First-principles data

| compound | space group | lab value | functional | remark | highest Γ-point phonon frequency [cm-1] |
|---|---|---|---|---|---|
| tetragonal URu₂Si₂ | No. 139 | highest zone-centre phonon 429.1 cm⁻¹ (body-centred tetragonal, single crystal, inelastic neutron scattering) | B3LYP | without LO-TO splitting | 374 |
| zero-dimensional perovskite Cs₄PbBr₆ | - | Cs4PbBr6 (R-3c): highest zone-centre phonon 126 cm⁻¹ (film, Raman spectroscopy) | MS2 | without LO-TO splitting | 122 |
| inverse spinel MgFe₂O₄ | No. 74 | - | r2SCAN0 | without LO-TO splitting | 747 |
| tetragonal BiOCl | P4/nmm | - | BEEF-vdW | without LO-TO splitting | 467 |
| rocksalt MgO | - | highest zone-centre phonon 396 cm⁻¹ (rocksalt, single crystal, 300 K, infrared spectroscopic ellipsometry) | r2SCAN+D3 | without LO-TO splitting | 413 |
| cubic ZrO₂ | - | ZrO2 (monoclinic, P21/c): highest zone-centre phonon 753 cm⁻¹ (powder, Raman spectroscopy) | HSE | without LO-TO splitting | 580 |
| Li2ZrF6 | P-31m | - | SCAN | without LO-TO splitting | 583 |
| RbFeMo2O8 | P-3m1 | - | r2SCAN+rVV10 | without LO-TO splitting | 979 |
| EuF2 | Fm-3m | - | r2SCAN+D4 | without LO-TO splitting | 290 |
| zincochromite (ZnCr₂O₄) | - | highest zone-centre phonon 692 cm⁻¹ (cubic spinel, single crystal, Raman scattering) | optB86b-vdW | without LO-TO splitting | 662 |
| CdI2-type ZrSe₂ | - | - | GGA-PBEsol | without LO-TO splitting | 247 |
| manganosite (MnO) | - | highest zone-centre phonon 267.8 cm⁻¹ (rock salt, paramagnetic, single crystal, 300 K, inelastic neutron scattering) | optB88-vdW | without LO-TO splitting | 273 |
| ZrSiS | P4/nmm | highest zone-centre phonon 347 cm⁻¹ (tetragonal PbFCl-type, single crystal, 300 K, Raman spectroscopy) | GGA-PBE | without LO-TO splitting | 339 |
| rhombohedral CuCrO₂ | No. 166 | highest zone-centre phonon 702.7 cm⁻¹ (3-layer polytype, powder, Raman) | BEEF-vdW | without LO-TO splitting | 639 |
| trippkeite CuAs₂O₄ | - | highest zone-centre phonon 806.4 cm⁻¹ (tetragonal trippkeite (schafarzikite type), 295 K, Raman spectroscopy) | GGA-PBE | without LO-TO splitting | 734 |
| spinel ZnCr₂S₄ | No. 227 | - | PBEsol, harmonic, on the crystal relaxed again in that | without LO-TO splitting | 381 |
| beta-K₂SO₄ | - | highest zone-centre phonon 1146 cm⁻¹ (powder, Raman) | vdW-DF-cx | without LO-TO splitting | 1123 |
| zincblende InP | No. 216 | highest zone-centre phonon 304 cm⁻¹ (at room temperature, by Raman scattering, on a single crystal) | MS2 | without LO-TO splitting | 299 |
| rock-salt KCl | Fm-3m | highest zone-centre phonon 145.4 cm⁻¹ | PET-OMat, harmonic, on a structure that the potential relaxed and DFT didn't | without LO-TO splitting | 125 |
| hetaerolite (ZnMn₂O₄) | - | highest zone-centre phonon 679 cm⁻¹ (tetragonal spinel, ceramic, 300 K, micro-Raman scattering) | rev-vdW-DF2 | without LO-TO splitting | 645 |
| CsCl-type CsBr | No. 221 | highest zone-centre phonon 76.39 cm⁻¹ (measured phonon dispersion) | vdW-DF2 | without LO-TO splitting | 68 |
| anatase (TiO₂) | - | highest zone-centre phonon 639 cm⁻¹ (anatase, powder, Raman) | HSEsol | without LO-TO splitting | 653 |
| rocksalt LaS | No. 225 | - | PBEsol, harmonic, on the crystal relaxed again in that | without LO-TO splitting | 268 |
| scheelite SrWO₄ | No. 88 | highest zone-centre phonon 921 cm⁻¹ (room-temperature Raman scattering) | PBE0 | without LO-TO splitting | 956 |